Simulation summary

Crystal & Space group & System & Theory & Remark & Result & experiment \\
\hline
Mg2CrWO8 (magnesium chromium tungsten oxide) & Amm2, No. 38 & - & PBEsol & - & mass per unit volume 4.505 g/cc; average nearest-neighbour interatomic distance 1.764 Å; unit-cell parameter a 6.353 Å; unit-cell parameter b 5.650 Å; lattice constant c 8.471 Å; average W-site bond length (4 nearest neighbors) 1.787 Å & - \\
CdMgS2 (cadmium magnesium sulfide) & R3m, No. 160 & - & PBE & - & frequency of the lowest Γ-point optical mode (negative values denote imaginary frequencies) 61.16 cm⁻¹ & - \\
InGa2AlP4 (indium gallium aluminum phosphide) & Pm, No. 6 & - & PBE+D3 & doubtful: it includes the strain energy of another functional's geometry & ΔHf -0.42 eV atom⁻¹ & - \\
RuNb2N3 (ruthenium niobium nitride) & I4/mmm, No. 139 & - & SCAN & - & DOS near EF (about ±0.2 eV) 0.458 states/eV per atom & - \\
SnGeSi2O8 & Imm2, No. 44 & (010) in-plane biaxial strain of -1% & SevenNet-0 (machine-learned potential) & - & cell volume per atom 9.4 A^3/atom & - \\
Sn2ZnO3 & Cmm2 & at 3 GPa & PBE+D3(BJ)+U & - & theoretical band gap Eg 0.17 eV & - \\
HfFe2 & Fd-3m & - & PBEsol & - & DOS near EF (about ±0.2 eV) 0.796 states/eV per atom; spin polarization around the Fermi energy -2.51 %; largest local spin magnetic moment μ_spin 1.750 μ_B & - \\
NaAl2As2 & R-3m & - & rev-vdW-DF2 & - & ΔHf -0.28 eV atom⁻¹ & - \\
SrZnOsO4 (strontium zinc osmium oxide) & I4mm, No. 107 & - & optB86b-vdW & - & DOS near EF (about ±0.2 eV) 0.438 states/eV per atom & - \\
CdSiS2 & P-6m2, No. 187 & - & rev-vdW-DF2 & - & unit-cell parameter a 4.109 Å; lattice constant c 12.28 Å; mass per unit volume 3.784 g/cc; average nearest-neighbour interatomic distance 2.373 Å & - \\
BaAuInAs2 (barium gold indium arsenide) & P3m1, No. 156 & uniaxially strained by +1.5% along [0001] & optB88-vdW & - & total energy per atom referenced to zero strain 1.180 meV/atom; longitudinal stress in uniaxial tension (+) or compression (−) 0.869 GPa & - \\
NbWHf2Ge8 & Pmmm & - & PBE+rVV10L & - & ΔHf -0.24 eV atom⁻¹ & - \\
MgTe & F-43m & - & PBE & - & theoretical band gap Eg 2.05 eV & band gap 3.6 eV \\
intermetallic ScY6Li & P-6m2, No. 187 & - & PBE & without LO-TO splitting & top zone-centre optical mode 265 cm⁻¹ & - \\
MnB2 (manganese boride) & P6/mmm, No. 191 & (0001) in-plane biaxial strain of +2.25% & PET-OMat-S (machine-learned potential) & - & total energy per atom referenced to zero strain 17.09 meV/atom; average in-plane stress (σxx + σyy)/2 (tensile > 0) 15.40 GPa & - \\
wurtzite AlSb & - & - & r2SCAN+D3(BJ)-ATM+SOC & - & Hill-averaged shear modulus GH 31.96 GPa; aggregate Young's modulus Y (VRH) 80.85 GPa; C11 104.5 GPa; C12 38.74 GPa; C13 26.85 GPa & AlSb (F-43m): shear modulus 31.9 GPa, Young's modulus 83 GPa (polycrystal, 298 K) \\
Al2PAs & Cm, No. 8 & - & GFN1-xTB (tight binding) & without LO-TO splitting & top zone-centre optical mode 410 cm⁻¹ & - \\
Cu2GaBSi2 & P-6m2, No. 187 & - & PBEsol & - & DOS near EF (about ±0.2 eV) 0.266 states/eV per atom & - \\
Si2GeO6 & C222, No. 21 & (001) in-plane biaxial strain of -1% & LDA & - & unit-cell parameter a 5.059 Å; unit-cell parameter b 8.894 Å; lattice constant c 5.717 Å; mass per unit volume 2.902 g/cc; average nearest-neighbour interatomic distance 1.619 Å; minimum first-shell distance around Si 1.603 Å & - \\
intermetallic NiPdIn2 & C2/m, No. 12 & - & LDA & - & DOS near EF (about ±0.4 eV) 0.447 states/eV per atom & - \\
MgCdZnTe3 (magnesium cadmium zinc telluride) & P3m1, No. 156 & - & PBE & - & theoretical band gap Eg 1.10 eV & - \\
GeSnO4 & Cmmm, No. 65 & - & PBEsol & - & ΔHf -1.72 eV atom⁻¹ & - \\
Sn2CSiO8 & Cmmm, No. 65 & - & SevenNet-0 (machine-learned potential) & - & cell volume per atom 11.6 A^3/atom & - \\
YInGaSb3 & C2/m & - & PBEsol & - & ΔHf -0.26 eV atom⁻¹ & - \\
HfMoCSi & R3m, No. 160 & fixed TiMoCSi cell & LDA & - & DOS near EF (about ±0.2 eV) 0.562 states/eV per atom; avg. Fermi velocity vF 3.806 10⁵ m/s & - \\
wurtzite SiGe & P6_3mc, No. 186 & - & GFN1-xTB (tight binding) & - & cell volume per atom 23.2 A^3/atom & - \\
AlB3N4 & Imm2, No. 44 & at a pressure of 3 GPa & GFN1-xTB (tight binding) & - & cell volume per atom 9.7 A^3/atom & - \\
WS2 & Pa-3 & - & rev-vdW-DF2 & - & bulk elastic modulus 154 GPa & WS2 (P63/mmc): bulk modulus 61 GPa \\
MgZnO2 & R-3m & -0.5% biaxial strain in the (0001) plane & rigid-ion Morse (force field) & - & frequency of the lowest Γ-point optical mode (negative values denote imaginary frequencies) 199.6 cm⁻¹ & - \\
CaAl2Ge2 (calcium aluminum germanide) & P-3m1, No. 164 & uniaxially strained by +0.8% along [0001] & LDA & - & theoretical band gap Eg 0.00 eV & - \\
alpha-quartz SiO2 & P3221 & - & LDA & - & cell volume per atom 11.4 A^3/atom & volume 12.55 Å³/atom (diffraction) \\
Ba2SnTiO6 & P4/mmm & -3% biaxial strain in the (001) plane & PBE & - & unit-cell parameter a 3.996 Å; lattice constant c 8.382 Å; mass per unit volume 6.666 g/cc; average nearest-neighbour interatomic distance 2.166 Å; minimum first-shell distance around Ba 2.825 Å; maximum distance from Ba to its first-shell neighbors 2.943 Å & - \\